First-principles data

Ir$_3$In$_2$Al (P4/mmm), +3.6% equibiaxial strain in (001), other strain components zero
functional: r2SCAN+SOC
density of states within about 0.2 eV of the Fermi energy: 0.335 states/eV per atom
E$_{strained}$ − E$_{unstrained}$: 51.98 meV per atom
avg. in-plane stress (+ = tension): 13.55 GPa

Na$_2$S$_3$ (Fdd2)
functional: DFT (r2SCAN)
average volume per atom: 25.6 Å³/atom

AgAlSiS$_4$ (I$\bar{4}$)
functional: DFT (r2SCAN)
average volume per atom: 21.4 Å³/atom

Li$_4$Sr$_3$Ge$_2$N$_6$ (C2/m)
functional: DFT (r2SCAN)
average volume per atom: 12.9 Å³/atom
experimental value: volume 12.94 Å³/atom (diffraction)